DFT results

| formula | symmetry | method | V/N [Å³ per atom] | experiment |
|---|---|---|---|---|
| rock-salt PbSe | Fm-3m, cubic | r2SCAN+rVV10 | 28.9 | volume 28.45 Å³/atom (120 K, diffraction) |
| trigonal TaB$_{6}$ | P-3m1, trigonal | DFT (r2SCAN) | 8.3 | - |
| orthorhombic Ta$_{19}$Ir$_{18}$Cu$_{3}$ | Pmm2, orthorhombic | DFT (r2SCAN) | 16.2 | - |
| monoclinic TiSn$_{2}$As$_{4}$ | C2/m, monoclinic | r2SCAN+rVV10 | 22.0 | - |